{"formula": "Hf4Zr2FeAs2", "sg": "Amm2, No. 38", "xc": "DFT (r2SCAN)", "volume per atom [Å^3/atom]": 18.9}
{"formula": "hexagonal URe2", "xc": "DFT (PBEsol)", "volume per atom [Å^3/atom]": 17.6, "experiment": "volume = 18.24 Å³/atom (diffraction)"}